Computed values

r2SCAN meta-GGA predicts that Ta$_{3}$CAs (space group Cmcm) has a unscreened plasma energy of free electrons of 4.70 eV, a least unscreened plasma energy over polarisations of 3.80 eV, a lowest plasmon of 22.00 eV, a plasmonic quality −ε1/ε2 at 633 nm of 0.08, a sunlight absorbed by an opaque piece of 40 % and a daylight through a 10 nm film of 27 %. r2SCAN meta-GGA gives Sr$_{5}$Pd$_{2}$Ag$_{2}$ (space group Cmce) a theoretical band gap of 0.00 eV. r2SCAN meta-GGA gives LaRhPt (space group P$\bar{6}$m2) a mean Bader basin volume (La) of 20.8 Å³, a mean Bader basin volume (Rh) of 21.5 Å³ and a mean Bader basin volume (Pt) of 24.5 Å³. HSE06 hybrid DFT predicts that Cs$_{2}$Hg(NO$_{3}$)$_{2}$ (space group C2/m) has a theoretical band gap of 4.20 eV. r2SCAN meta-GGA gives Zr7Rh3 (space group P63mc) a bulk modulus of 113 GPa. r2SCAN+rVV10 gives CsAgSe (space group Cmcm) a hole mass (along c) of 0.66 m_e and a hole mass (along a) of 1.2 m_e. r2SCAN meta-GGA predicts that CaLa$_{9}$Y$_{2}$ (space group P4/mmm) (remark: metallic, and in good metals electrons carry most of the heat) has a bulk over shear modulus of 1.30, a longitudinal sound speed of 3.11 km/s, a transverse sound speed of 1.92 km/s, a mean sound speed of 2.11 km/s, a Debye temperature of 186 K and a minimum lattice thermal conductivity of 0.34 W/(m K). In experiments on Cs2KCrF6 (Fm-3m), the volume is 18.25 Å³/atom (diffraction). r2SCAN+U predicts that elpasolite Cs$_{2}$KCrF$_{6}$ has a volume of 18.2 Å³ per atom.